Compound, Symmetry, System, Functional, Remark, Highest zone-center phonon [cm⁻¹], lab value
MoSe2, -, "sheet, +2% uniaxial strain in its plane, at right angles to a shortest lattice vector", PET-OMAD-S (machine-learned potential), without LO-TO splitting, 354, -
ordered BaAgP0.5As0.5, "P-6m2, No. 187", -, DFT (PBEsol), without LO-TO splitting, 207, -
3C-SiC, "F-43m, No. 216", -0.5% uniaxial strain along [001], non-SCC DFTB (tight binding), without LO-TO splitting, 764, "unstrained SiC (3C (zinc blende), F-43m): highest zone-centre phonon = 797.5 cm⁻¹ (292 K, FTIR reflectance)"
WAs2, "P6_3/mmc, No. 194", -, DFT (PBEsol), without LO-TO splitting, 336, -
MnGa, "P4/mmm, No. 123", on the lattice of TiGa, DFT (PBE), without LO-TO splitting, 201, -
Rb3Sb, "Fm-3m, No. 225", at 2 GPa, PET-OMat-S+D3(BJ) (machine-learned potential), without LO-TO splitting, 102, -
ordered ZnS0.5Se0.5, "R3m, No. 160", -, DFT (PBEsol), without LO-TO splitting, 301, -
HfPtS4, "P2/m, No. 10", -, optB88-vdW, without LO-TO splitting, 338, -